hexagonal digallium trisulfide (P6₁), under biaxial strain of +2% in the (11-20) plane, other dimensions fixed | HSEsol | calculated direct band gap 2.728 eV; vs measured: unstrained Ga2S3 (Cc): band gap = 3.2 eV
Ca2 Hg1 O3 (R-3m) | PBEsol | conduction-band effective mass 0.74 m₀
Pd4GeSi (P4/mmm) | HSE06 (remark: doubtful) | electronic DOS in a window of about ±0.2 eV centered on the Fermi energy 0.236 states/eV per atom
Sn1 Sr1 Te4 Tl2 (I-42m) | PBEsol (remark: without LO-TO splitting) | highest optical phonon frequency at Γ 165 cm-1
AgYAl4 (Immm) | HSEsol+SOC | electronic DOS in a window of about ±0.2 eV centered on the Fermi energy 0.350 states/eV per atom
Pd2GeSi (Pmc21) | r²SCAN+rVV10 | calculated E_gap 0.0 eV
barium lead oxide (R3m) | OFR2 | mean atomic volume 16 A^3/atom; vs measured: BaPbO3 (C2/m): volume = 15.47 Å³/atom (diffraction)
Sc4Co (I4/m) | MACE-MPA-0 (machine-learned potential) | mean atomic volume 21 A^3/atom
O2 Sc3 Se1 (Immm) | r²SCAN | crystallographic density Dx 4.770 g/cm3 | nearest-neighbor distance averaged over all atoms 2.260 angstrom | lattice parameter a 3.326 angstrom | b-axis lattice constant 5.079 angstrom | cell length c 10.13 angstrom | average O-site bond length (6 nearest neighbors) 2.358 angstrom
barium gallate (Ama2) | r²SCAN | mean atomic volume 16 A^3/atom
As1 B2 Sb1 (R3m) | GW (G0W0 from HSE06) | calculated E_gap 1.3 eV
hafnium(IV) silicate (I4₁/amd), under biaxial strain of -2% in the (110) plane | r²SCAN (remark: without LO-TO splitting) | highest optical phonon frequency at Γ 1056 cm-1; vs measured: unstrained HfSiO4 (I41/amd): highest zone-centre phonon = 1022 cm⁻¹ (powder, Raman spectroscopy)
ordered Cd₀.₂Mg₀.₂Zn₀.₆S₀.₄Te₀.₆ (Cm) | PBEsol | bulk modulus B 53 GPa
MgAg2Zn3 (P6/mmm) | HISS+SOC | mean atomic volume 18 A^3/atom
Al1 Pt1 V1 (F-43m), at the lattice parameters of TaPtAl | HSE12 | calculated direct band gap 1.451 eV
C3 Si2 Ti1 (P3m1), at the lattice parameters of TaSi₂C₃ | HSE06 (remark: without LO-TO splitting) | highest optical phonon frequency at Γ 801 cm-1
Co3Ni (P-6m2) | HSE06 (remark: doubtful: the cells may be in different spin or electronic states, so their differences needn't come from the stated change) | net spin moment 1.6 Bohr magnetons per atom
Ge2 Ir1 Mg4 Pd1 (P-6m2) | HISS | mean atomic volume 17 A^3/atom
L10 VIr (P4/mmm), +1% biaxial strain in the (100) plane | PBEsol | calculated E_gap 0.0 eV
Li2 Na2 O4 Sn1 (C2/m) | r²SCAN | conduction-band effective mass 0.40 m₀
bismuth thiobromide (P2₁/m), under biaxial strain of -1.6% in the (100) plane | SCAN+rVV10 | calculated direct band gap 1.908 eV; vs measured: BiSBr (Pnma): smallest direct gap = 1.97 eV (nanostructure, diffuse reflectance)
Cr2 Mo1 Nb2 Ta1 (Cmmm), under biaxial strain of -1.2% in the (010) plane | HSE06 | calculated E_gap 0.0 eV
Al1 Ir1 Li2 O4 (P2/m), under biaxial strain of -2% in the (100) plane | r²SCAN | lattice parameter a 5.053 angstrom | b-axis lattice constant 2.873 angstrom | cell length c 5.062 angstrom | crystallographic density Dx 7.108 g/cm3 | nearest-neighbor distance averaged over all atoms 1.975 angstrom | shortest bond length from O to its first coordination sphere 1.879 angstrom
Nb3Co2Ga3 (P-62m) | PET-OMat-S (machine-learned potential) (remark: without LO-TO splitting) | highest optical phonon frequency at Γ 236 cm-1
BaCuGe3 (I4mm), on the lattice of BaAuGe3 | MVS | electronic DOS in a window of about ±0.2 eV centered on the Fermi energy 0.215 states/eV per atom
C1 N2 Nb1 Ta2 (Ama2), at the lattice parameters of Ta₂VCN₂ | PBEsol | calculated E_gap 0.0 eV
MgTaCo2 (P4/mmm) | r²SCAN+SOC | net spin moment 0.3 Bohr magnetons per atom
NaLiCdO2 (P3m1) | PBEsol on HSE06 bands + spin-orbit coupling | electron mobility averaged over all directions at 300 K 129.1 cm²/(V s) | μe,ab (300 K) 117.9 cm²/(V s) | electron mobility along the c axis at 300 K 151.4 cm²/(V s)
Al1 K1 Si1 (P-6m2) | PET-MAD-S 1.6 (machine-learned potential) | G_Hill 27.40 GPa | VRH-averaged elastic modulus E 66.26 GPa | C11 122.4 GPa | C12 37.05 GPa | C13 7.07 GPa | C33 45.62 GPa
CoCuW2P4 (P-3m1) | HISS+SOC | mean atomic volume 14 A^3/atom
ordered MgAl₀.₅Ga₁.₅O₄ (R-3m) | r²SCAN+D4 | average ε∞ 3.300 | direction-averaged n(0) 1.817 | birefringence Δn (ne − no) -0.027
Sb1 Sc1 Se1 (P4/nmm), uniaxial strain ∥ [001]: +3% | v2-sregTM | electronic DOS in a window of about ±0.2 eV centered on the Fermi energy 0.426 states/eV per atom